Benchmark for YSn2 (Cmcm)

Formation energy: calculated: vdW-DF-cx -0.688 eV/atom; vdW-DF3-opt2 -0.666 eV/atom; PBE -0.612 eV/atom; r2SCAN -0.639 eV/atom; rev-vdW-DF2 -0.666 eV/atom; PBEsol -0.706 eV/atom; MACE-MPA-0 (machine-learned potential) -0.621 eV/atom | lab: -194.5 kJ/mol, or -0.6721 eV/atom (formation enthalpy, direct isoperibol calorimetry)